Task: estimate the HSE12 result for an atomically thin sheet of zinc thioindate in R3m, rhombohedral (1 ML).
Answer: computed bandgap energy 0.35 eV
As measured, ZnIn2S4 (hexagonal layered, P63mc) has an optical gap of 2.98 eV (few layers, 2 layers, optical absorption).

Task: estimate the HSE result for a (11-20)-oriented surface of KRuTeO6 in P312, trigonal (7.8 Å thick layer) (remark: not the ground state).
Answer: electron affinity 5.72 eV

Q: What does HSE give for a (100)-oriented surface of MgZr3N4 in I4/mmm, tetragonal (6.8 Å thick layer)?
A: The average DOS within approximately ±0.2 eV of the Fermi level is 0.130 states/eV per atom.

Q: What does GGA-PBEsol give for a (110)-oriented surface of Mg4GaSn5 in P4/mmm, tetragonal (4.7 Å thick layer)?
A: The average DOS within approximately ±0.2 eV of the Fermi level is 0.493 states/eV per atom.

Task: estimate the r²SCAN result for Si_{Nb} in beta-niobium hemicarbide in P-31m, trigonal (on 1 of 18 sublattice sites).
Answer: average DOS within approximately ±0.4 eV of the Fermi level 0.410 states/eV per atom

Task: estimate the r²SCAN result for LaFeSi3 in I4mm, tetragonal.
Answer: computed bandgap energy 0.00 eV

Task: estimate the r²SCAN+SOC result for a (11-20)-oriented surface of CsClF6 in R-3, rhombohedral (11.8 Å thick layer).
Answer: computed smallest valence-to-conduction band gap at the same k-point 3.477 eV

Q: What does HSE give for TaNbWCo9 in C2, monoclinic?
A: The average DOS within approximately ±0.4 eV of the Fermi level is 0.482 states/eV per atom.

Task: estimate the HSE06+D3(BJ) result for Nb substituting for Ta (next to 3 S and 3 Se) in Hf2Ta2SSe7 in P3m1 (1 in 6).
Answer: average DOS within approximately ±0.4 eV of the Fermi level 0.299 states/eV per atom

Q: What does r²SCAN+D3(BJ)-ATM give for an atomically thin sheet of HfSn4S9Se in Cm, monoclinic (2-layer stack)?
A: The ionization potential (IP) is 6.51 eV.

Q: What does HSE give for Ba2Ir2AlIn7 in P2/m?
A: The mean atomic volume is 24.8 Å³/atom.

Q: What does HSE give for a (100)-oriented surface of Fe3Ni2 in Pmna, orthorhombic (4.0 Å thick layer) (remark: doubtful: the cells may be in different spin or electronic states, so their differences needn't come from the stated change)?
A: The work function Φ is 4.30 eV.

Task: estimate the SevenNet-l3i5 (machine-learned potential) result for neutral Sn_{i} in Au2CuSn3 in P312, trigonal (vs. pure elements, 36 atoms/cell).
Answer: E_f 0.58 eV

Task: estimate the r²SCAN+D3(BJ) result for Yb3LuO4Cl4 in Pm, monoclinic.
Answer: mean atomic volume 18.0 Å³/atom

Task: estimate the HSE result for Li4V4Os4SnPb3 in P-43m.
Answer: ρ_calc 11.89 g/cm^3, average nearest-neighbor distance 2.683 Å, lattice parameter along the a axis 6.231 Å, average bond length from Sn to its 8 closest atoms 2.670 Å and average bond length from Pb to its 8 closest atoms 2.707 Å

Task: estimate the GGA-PBEsol result for FeRh4PtGa2 in P4/mmm, tetragonal.
Answer: average DOS within approximately ±0.4 eV of the Fermi level 0.837 states/eV per atom, spin polarization around the Fermi energy 11.38 % and maximum local spin moment 3.013 Bohr magnetons

Task: estimate the r²SCAN result for MnCo2Ni4Pt in Fmm2.
Answer: average bond length from Pt to its 12 closest atoms 2.552 Å

Task: estimate the r²SCAN result for Te_{P} in MoPAs in C2/m, monoclinic (on 1 of 12 sublattice sites).
Answer: substitution energy E_sub 1.83 eV

Task: estimate the LDA result for the (11-20) surface of Ag2GaAl4 in R-3m (6.0 Å film).
Answer: computed bandgap energy 0.00 eV

Task: estimate the SG4 result for Na_{Nb} (site 1 of 2) in monoclinic Nb6C5 (on 1 of 18 sublattice sites) (remark: doubtful: it includes the strain energy of another functional's geometry).
Answer: substitution energy E_sub 4.23 eV

Task: estimate the r²SCAN result for a (100)-oriented surface of TaRhNiZn in I-4m2, tetragonal (3.9 Å thick layer).
Answer: work function Φ 4.59 eV

Q: What does r²SCAN+rVV10 give for Ge_{O} (site 3 of 9) in Ba2Ru7O18 in P-1, triclinic (on 1 of 18 sublattice sites)?
A: The average DOS within approximately ±0.4 eV of the Fermi level is 0.560 states/eV per atom.

Task: estimate the HSE result for V2Nb2C3Si in P3m1, trigonal.
Answer: average DOS within approximately ±0.4 eV of the Fermi level 0.398 states/eV per atom

Task: estimate the PBEsol+DMFT result for ScTi5Co6 in Immm, orthorhombic.
Answer: max. long-lived d moment (PM state) 0.443 Bohr magnetons, max. d-shell μ_inst 1.623 Bohr magnetons and quasiparticle mass renormalisation 1.649